* ZrMoTi2O8 [C222]: SevenNet-l3i5 (machine-learned potential) V/N 13.1 Å³ per atom
* FeSi-type RuGe, uniaxial strain ε = -2% along [110]: PET-MAD-S 1.6 (machine-learned potential) V/N 14.3 Å³ per atom
* CdInAlO4 [R3m], +1% uniaxial strain along [11-20]: SevenNet-0+D3(BJ) (machine-learned potential) V/N 12.5 Å³ per atom
* Ga3AsSb2 [I-4m2], +1.5% biaxial strain in the (001) plane: LDA V/N 26.2 Å³ per atom
* defect chalcopyrite CdGa$_2$Te$_4$: MACE-MPA-0 (machine-learned potential) V/N 33.8 Å³ per atom [measured: volume = 31.32 Å³/atom (diffraction)]
* HfSnS$_4$ [Cmmm, no. 65], at p = 1 GPa: PBE V/N 23.1 Å³ per atom
* B1 ZrN, (110) in-plane biaxial strain of +3%: PBEsol V/N 12.3 Å³ per atom [measured: unstrained ZrN (Fm-3m): volume = 11.99 Å³/atom (diffraction)]
* Hf$_3$NiSi$_4$ [Pm, no. 6], (010) in-plane biaxial strain of +1.5%: PBE V/N 16.6 Å³ per atom
* GdHgCd [P6$_3$/mmc, no. 194]: PBE V/N 25.1 Å³ per atom
* NaP$_2$BiSe$_6$ [P2$_1$, no. 4], (001) in-plane biaxial strain of +1%: MACE-MPA-0 (machine-learned potential) V/N 27.4 Å³ per atom
* zinc-blende GaAs [F-43m], +4.5% uniaxial strain along [110]: r²SCAN+rVV10 V/N 23.1 Å³ per atom [measured: unstrained GaAs (F-43m): volume = 22.59 Å³/atom (diffraction)]
* rock-salt SnSe [Fm$\bar{3}$m, no. 225]: PBEsol V/N 26.3 Å³ per atom [measured: volume = 27.27 Å³/atom (diffraction)]
* EuCO$_3$ [R3m, no. 160]: PBE V/N 13.2 Å³ per atom
* ordered ZnS$_{0.4}$Se$_{0.2}$Te$_{0.4}$ [C222, no. 21]: Stillinger-Weber (force field) V/N 24.0 Å³ per atom
* PtNi$_3$Ge$_2$Si$_2$ [Pm, no. 6]: PET-OMat-S (machine-learned potential) V/N 13.7 Å³ per atom
* cubic NaNbO$_3$: PBE V/N 12.6 Å³ per atom [measured: volume = 12.24 Å³/atom (diffraction)]
* PbZnTe2 [R-3m]: PBEsol V/N 28.3 Å³ per atom
* ordered ZnGa$_{0.25}$Al$_{1.75}$ [R3m, no. 160]: MACE-MPA-0 (machine-learned potential) V/N 17.8 Å³ per atom
* SrGeN$_2$ [P4/nmm, no. 129]: PBE+D2 V/N 14.0 Å³ per atom
* TaVC2 [P4/mmm]: r2SCAN V/N 10.2 Å³ per atom
* LiAl$_3$ [I4/mmm, no. 139]: MACE-MPA-0 (machine-learned potential) V/N 16.3 Å³ per atom
* Nb2AsP [Pc], -1.5% biaxial strain in the (001) plane: MACE-MPA-0 (machine-learned potential) V/N 16.2 Å³ per atom
* ordered Al$_{0.75}$In$_{0.25}$N [P6$_3$mc, no. 186]: PBEsol V/N 11.6 Å³ per atom
* PbSiGe6 [Amm2], -1.6% uniaxial strain along [010]: GFN1-xTB (tight binding) V/N 25.9 Å³ per atom
* IrPtCu9Al [Imm2], -4.5% biaxial strain in the (001) plane: LDA V/N 11.5 Å³ per atom
* Y3InN4 [Pm-3m]: PET-OMAD-S (machine-learned potential) V/N 14.0 Å³ per atom
* Rb [Fm$\bar{3}$m, no. 225]: PBE+D3(BJ) V/N 85.7 Å³ per atom [measured: Rb (Im-3m): volume = 88.14 Å³/atom (77 K, diffraction)]
* HfTa [P-3m1]: PBEsol V/N 19.6 Å³ per atom
* InGa2AlS6 [R3]: LDA V/N 18.3 Å³ per atom
* ordered Ba$_{0.5}$Sr$_{0.5}$TiO$_3$ [Pm, no. 6]: PBEsol V/N 12.3 Å³ per atom
* B3NPAs [P3m1]: r2SCAN V/N 10.4 Å³ per atom
* Sn$_3$HfZr$_2$O$_9$ [Cmmm, no. 65]: PBEsol V/N 14.1 Å³ per atom